Calculated properties

Calculations on Be3 Pb3 S2 Se4 (space group Cm) (uniaxial strain ∥ [010]: +1.5%, transverse dimensions constant) with DFT-r2SCAN yield a mean distance to the nearest neighbour of 2.341 Å, a shortest distance from Pb to its first shell of neighbours of 2.695 Å and a longest distance from Pb to its first shell of neighbours of 3.121 Å.
With MS0, we obtain for Ba2N6IBr (space group Pm) a calculated smallest direct gap of 4.083 eV.
With AM05, we obtain for Fe3 Ge1 (space group Fm-3m) (ferromagnetic order) a volume of 11.2 Å³/atom. As measured, Fe3 Ge1 (P63/mmc) has a volume of 12.21 Å³/atom (diffraction).
With GLLB-SC, we obtain for ordered Ga0.75Al0.25N (space group P3m1) ([0001] axis strained uniaxially by +1.6%) a mean electron mass of 0.22 m_e.
Calculations on MgCdZnPbS4 (space group I-4) with DFT-HSE06 yield a calculated band gap of 2.32 eV.
Calculations on TaMnCoAl (space group F-43m) with DFT-r2SCAN yield a volume of 12.8 Å³/atom.
With TM, we obtain for Fe1 Ga1 Ir1 Mn1 (space group F-43m) a density of states within about 0.2 eV of the Fermi level of 0.671 states/eV per atom, a mean Fermi velocity of 3.415 10⁵ m/s, a spin polarisation near the Fermi level of -49.15 % and a largest spin moment on one atom of 3.017 μB.
With DFT-PBEsol, we obtain for Ag1 Se2 Y1 (space group C2/m) a static permittivity of 15.3.
Calculations on Mg2BeCd2HgSe6 (space group Pm) with DFT-PBEsol yield a calculated band gap of 1.02 eV.
Calculations on stibnite Sb2S3 (space group Pnma) (uniaxial strain ∥ [001]: +1.5%, transverse dimensions constant) with sX-LDA yield a calculated smallest direct gap of 1.634 eV. Experiment gives unstrained Sb2S3 (Pnma) a smallest direct gap of 1.72 eV (single crystal, optical absorption).
Calculations on Mn4 Pt1 Rh1 (space group F-43m) with DFT (LDA) (remark: not the ground state) yield a density of states within about 0.2 eV of the Fermi level of 1.744 states/eV per atom, a spin polarisation near the Fermi level of 33.55 % and a largest spin moment on one atom of 0.746 μB.
With PET-OMAD-S (machine-learned potential), we obtain for Cu6 Si1 (space group R-3m) a volume of 11.5 Å³/atom.
Calculations on La3 Mg4 Y1 (space group P4/mmm) with HSEsol yield a volume of 29.7 Å³/atom.
With DFT-r2SCAN, we obtain for La2Zr2O7 (space group Fd-3m) (+1% biaxial strain in the (001) plane) a hole mass (harmonic mean over directions) of 0.839 m_e, an energy relative to the unstrained cell of 2.694 meV/atom and a mean in-plane stress, positive in tension of 2.966 GPa.
Calculations on Ca1 Cu2 Ge1 S2 Se2 (space group C2) with TASK yield a mean electron mass of 0.82 m_e.
With rev-vdW-DF2, we obtain for 3R-WS2 (space group R3m) (+1.5% shear strain between [1-100] and [11-20]) (remark: doubtful) a mean electron mass of 0.56 m_e.